Co₃Ni₄ (space group R3, rhombohedral)
functional: DFT (PBEsol)
magnetic moment per atom: 1.04 μB/atom

LaNiO₂ (space group R-3m, rhombohedral)
functional: hybrid DFT (HSE06)
magnetic moment per atom: 0.25 μB/atom

Ga₂Mn (space group P4/mmm, tetragonal)
functional: DFT (LDA)
magnetic moment per atom: 0.31 μB/atom

CoFe₂Ni₉ (space group P4/mmm, tetragonal), on the lattice of CoPd2Ni9
functional: DFT (r2SCAN)
magnetic moment per atom: 1.22 μB/atom

FePt6Zn (space group P4/mmm)
functional: DFT (PBEsol)
magnetic moment per atom: 0.51 μB/atom

FeGeRe (space group P6₃/mmc, hexagonal), on the lattice of MnFeGe
functional: DFT (PBEsol)
magnetic moment per atom: 0.00 μB/atom

FePtPdNi (space group Pmm2), -1.2% biaxial strain in the (100) plane
functional: DFT (PBEsol)
magnetic moment per atom: 1.17 μB/atom

Co₂LaNSi (space group Cmcm, orthorhombic), on the lattice of LaMn2SiN
functional: DFT (r2SCAN)
magnetic moment per atom: 0.59 μB/atom

BaCuMnS₃ (space group P2₁/m, monoclinic)
functional: hybrid DFT (HSE06)
magnetic moment per atom: 0.67 μB/atom

LaErNi4Ga2 (space group P-6m2)
functional: DFT (PBEsol)
magnetic moment per atom: 0.32 μB/atom

Cs4TiVF10 (space group C2/m), on the lattice of Rb4TiVF10
functional: HSE12s
magnetic moment per atom: 0.19 μB/atom

Hg2MnPN4 (space group Fmm2)
functional: hybrid DFT (HSE06)
magnetic moment per atom: 0.00 μB/atom

W2CrMn3 (space group R-3m)
functional: TM
magnetic moment per atom: 0.21 μB/atom

C38-type AlGeMn, -1% uniaxial strain along [100]
functional: DFT (r2SCAN)
magnetic moment per atom: 0.79 μB/atom
experimental value: unstrained AlGeMn (Cu2Sb type, P4/nmm): saturation moment per atom 0.567 μB

Ni₃Pd (space group Imm2, orthorhombic)
functional: DFT (r2SCAN)
magnetic moment per atom: 0.65 μB/atom
experimental value: Ni0.75Pd0.25 (alloy, Fm-3m): saturation moment per atom 0.59 μB

Fe₂Ge₂Np (space group I4/mmm, tetragonal)
functional: PBEsol+SOC
remark: doubtful
magnetic moment per atom: 0.01 μB/atom